- orthorhombic lithium barium yttrium sulfide (LiBaYS3) in Cmcm: DFT-r2SCAN volume per atom 23.7 Å³/atom
- tetragonal MnGa4Al intermetallic in I4/mcm: DFT-r2SCAN volume per atom 16.6 Å³/atom
- hexagonal CeIrIn intermetallic in P-62m: DFT-r2SCAN volume per atom 21.9 Å³/atom
- orthorhombic potassium iron oxide (KFeO2) in Pbca: r²SCAN+U volume per atom 15.6 Å³/atom [observed: volume = 15.55 Å³/atom (diffraction)]